## BiAlTeO6 (P312), (0001) surface
r2SCAN results
remark: may be polar
surface energy γ: 2.36 J m⁻²

## orthorhombic barium cerate (BaCeO₃) (Pnma)
r2SCAN results
rigidity modulus: 51 GPa
E-modulus: 133 GPa

## SrBeBiH (P3m1)
G0W0@r2SCAN (with r2SCAN's spin-orbit coupling added) results
calculated lowest direct energy gap at the G0W0 level including spin–orbit interaction: 2.29 eV
calculated energy of the minimum direct gap above Eg in G₀W₀ with SO coupling: 0.63 eV

## triclinic Ga3 Mn1 Nb11 O36 W1(110) surface (P1)
r2SCAN results
surface energy γ: 0.72 J m⁻²

## rhombohedral Ba3 La4 O9 (R3)
HSE06 results
formation energy from the elements: -3.12 eV per atom

## tetragonal F12 K8 Mg1 O3 Ta1 Tl3 (I4mm), H interstitial (Hᵢ)
the study of a defect in HSE06 (on r2SCAN's structures) results
EC − ED of interstitial hydrogen (HSE06): 0.57 eV
defect acceptor charge transition level (CTL) relative to EV from the HSE06 hybrid functional: 3.26 eV
deepest defect transition level measured from the nearer of the VBM and CBM (HSE06): 0.57 eV

## hexagonal Fe10 Ga3 Sb4 (P6₃/m)
a learned potential, on slabs that it relaxed and DFT didn't results
area-weighted surface energy of the Wulff shape (MLIP-relaxed slabs, no DFT relaxation): 1.44 J m⁻²
relative area of the predominant {hkl} family on the equilibrium crystal shape (ECS), from MLIP-optimized slabs without DFT reoptimization: 53 %
Wulff shape flatness (MLIP-relaxed slabs, no DFT relaxation): 1
elongation of the Wulff construction from slabs optimized with a machine learning interatomic potential but not with DFT: 1.16
Wulff shape sphericity (MLIP-relaxed slabs, no DFT relaxation): 0.94

## Ag3Si5As6 (I-43m)
r2SCAN+rVV10 results
rigidity modulus: 37 GPa
E-modulus: 96 GPa

## SbAsO4 (P21/m)
HSE06 results
volume: 16.3 Å^3/atom
measured: volume 14.65 Å³/atom (diffraction)

## monoclinic F8 Nb1 Ni1 (P2/c)
HSE06 results
calculated electronic band gap: 2.25 eV

## tetragonal Al3 Ir4 Rb1 Sn1 (P4/nmm)
r2SCAN+rVV10 results
magnetic moment per atom: 0.00 μB per atom

## orthorhombic Ag1 Cs1 Te3 Th1 (Cmcm)
r2SCAN+rVV10 results
volume: 36.9 Å^3/atom

## rhombohedral N5 Sc4 Y1 (R3̄m)
r2SCAN results
formation energy from the elements: -2.10 eV per atom

## rhombohedral Na2 Ni7 O14 (R3̄)
r2SCAN+U results
density: 4.25 g/cm^3
ΔE vs. competing phases: 68 meV per atom

## tetragonal Ag1 Al4 Na3 O8 (P4̄)
r2SCAN results
rigidity modulus: 42 GPa
E-modulus: 110 GPa

## rhombohedral lead hafnate (PbHfO₃) (R3c)
HSE06 results
calculated electronic band gap: 4.08 eV
measured: PbHfO3 (perovskite, Pbam): band gap 3.4 eV (optical measurement)

## monoclinic Ag2 Ga1 O3 (C2/m)
r2SCAN results
calculated Eg (direct): 0.61 eV

## rhombohedral Hf8 In4 N5 (R3̄m)
r2SCAN results
density: 11.94 g/cm^3
ΔE vs. competing phases: 31 meV per atom
cohesive energy (E_coh): 6.20 eV per atom
D(EF): 0.35 per eV per atom

## hexagonal B16 Mn1 Re7(112̄0) surface (P6̄m2), non-spin-polarized
r2SCAN results
vacuum work function: 4.78 eV

## rhombohedral B2 Hf1 O6 Sr1(101̄7) surface (R3̄)
r2SCAN results
remark: perhaps lowered by a distortion
surface energy γ: 0.83 J m⁻²

## monoclinic Al4 C6 Hf9 (C2/m)
r2SCAN results
volume: 14.7 Å^3/atom

## 3R-silver nickelate (R3̄m)
r2SCAN, with faces that a learned potential relaxed and DFT didn't results
formation energy of a 5 nm nanoparticle from MLIP-relaxed slabs (no DFT relaxation): -0.710 eV per atom

## rhombohedral Ir6 K3 La1 O19 (R3), neutral O vacancy defect (VO), O-rich limit
r2SCAN results
formation enthalpy: -0.04 eV

## tetragonal Co8 Ge8 K2 La3 (I4/mmm)
r2SCAN+rVV10 results
calculated electronic band gap: 0.00 eV

## triclinic As5 B1 Ge10 Ir4 Ni12 (P1)
r2SCAN-L results
magnetic moment per atom: 0.00 μB per atom

## orthorhombic Ba2 O8 V3 (Pba2)
r2SCAN+U results
volume: 15.6 Å^3/atom

## BiIrSe (Pmn21)
r2SCAN+rVV10 results
volume: 21.9 Å^3/atom

## orthorhombic Ba2 Ir1 Pt1 Si2 (Cmc2₁)
r2SCAN results
formation energy from the elements: -0.94 eV per atom

## trigonal Bi7 Mg8(0001) surface (P3̄m1)
r2SCAN+rVV10 results
vacuum work function: 4.25 eV

## cubic radium oxide (RaO) (Fm3̄m)
G0W0@r2SCAN results
calculated minimum direct gap minus fundamental gap from G0W0, excluding exciton binding: 0.00 eV

## tetragonal Ge1 Nd1 Ru1(001) surface (P4/nmm)
r2SCAN results
surface energy γ: 0.55 J m⁻²

## tetragonal Br1 La2 O4 Y1 (P4/mmm)
r2SCAN results
formation energy from the elements: -3.51 eV per atom